Simulation summary

full-Heusler Co$_2$FeSi by PBE → maximum magnetic moment on an individual atom 2.79 μ_B, volume magnetization μ$_{0M}$ 1.44 T, absolute value of the spin polarization at E$_F$ 51 %, ferromagnetic stabilization energy relative to the lowest competing magnetic order 96 meV per magnetic atom; vs experiment: ordered moment 2.6 μB (L2_1 full Heusler, for Fe, 300 K, XMCD at L2), saturation magnetisation 1.508 T (L21)
AgPdZr$_2$F$_{11}$ (space group C2/m) by r2SCAN → mass density 4.32 g/cm³, decomposition energy ΔE$_d$ (compound minus competing phases) 21 meV per atom, cohesive energy per atom 4.99 eV per atom
CdPt(BO$_3$)$_2$ (space group R$\bar{3}$) by r²SCAN+rVV10 → formation energy from the elements -1.81 eV per atom
dipotassium pentafluoroaluminate (K$_2$AlF$_5$) (space group P4/mmm) by HSE06 → theoretical E$_{gap}$ 8.66 eV
potassium thorium fluoride (K2ThF6) (space group I4/mmm) by PBE0 → formation energy from the elements -3.64 eV per atom
KRuF6 (space group R-3m) by r2SCAN (remark: the magnetic order is undecided) → maximum magnetic moment on an individual atom 1.61 μ_B
diboron trioxide (B$_2$O$_3$) (space group R32) by HSE06 → net magnetic moment μ 0.00 μB per atom
Ni$_8$Zn$_2$Al$_3$Si$_3$ (space group R3) by PBE → net magnetic moment μ 0.00 μB per atom
Li$_2$FeF$_4$ (space group Cmmm) by PBE → theoretical E$_g$ (direct) 0.63 eV
VMn$_2$Sb$_3$ (space group P6$_3$/mcm) by r2SCAN → formation energy from the elements -0.23 eV per atom
FeSI (space group I2$_1$2$_1$2$_1$) by r²SCAN+rVV10 → volume per atom 29.5 Å^3/atom
AgLaS (space group P4/nmm) by r2SCAN → formation energy from the elements -1.43 eV per atom
Cs$_7$Au$_5$O$_2$ (space group Immm) by HSE06 → theoretical E$_{gap}$ 1.85 eV
cadmium thiogallate (CdGa$_2$S$_4$) by r2SCAN → ε$_∞$ (r2SCAN) 5.40; vs experiment: electronic permittivity 6.2 (along c, 300 K)
CoFeF$_6$ (space group P2$_1$/c) by r²SCAN+U fit to orders → magnon bandwidth from energy mapping 77 meV, Curie-Weiss temperature from energy mapping -569 K, magnon velocity from energy mapping 21.5 km s⁻¹, Néel temperature in the mean-field approximation from a fit to the energies of magnetic configurations 552 K
MnOF$_2$ (space group P6/mmm) by r²SCAN+U → net magnetic moment μ 0.75 μB per atom
SrLaCuO4 (space group I4mm), no spin by r2SCAN → mass density 6.41 g/cm³, cohesive energy per atom 5.47 eV per atom, total DOS at the Fermi energy 0.252 per eV per atom
Sc$_2$AsS (space group P4/mmm) by r2SCAN → mass density 4.27 g/cm³, cohesive energy per atom 5.34 eV per atom, total DOS at the Fermi energy 0.354 per eV per atom
Hf2Pt2In (space group P42/mnm) by r2SCAN → net magnetic moment μ 0.00 μB per atom
silver(II) sulphate (AgSO$_4$) (space group C2/c) by r2SCAN → maximum magnetic moment on an individual atom 0.47 μ_B, volume magnetization μ$_{0M}$ 0.00 T, ferromagnetic stabilization energy relative to the lowest competing magnetic order -10 meV per magnetic atom
LaNiGeH (space group Cc) by PBE → volume per atom 16.5 Å^3/atom
Nb(BO$_3$)(TeO$_3$) (space group P2$_1$) by the Bethe-Salpeter equation (on r²SCAN's bands) → S$_1$ exciton binding energy (BSE) 1.196 eV, E(first bright exciton) − E(S$_1$) 570 meV, exciton singlet–triplet splitting 76.7 meV
MnTcF6 (space group R-3) by r2SCAN → maximum magnetic moment on an individual atom 4.18 μ_B, volume magnetization μ$_{0M}$ 0.21 T, ferromagnetic stabilization energy relative to the lowest competing magnetic order -49 meV per magnetic atom
Cs$_3$CoF$_6$ (space group I4/m), ISPIN = 1 by r²SCAN+U → volume per atom 19.9 Å^3/atom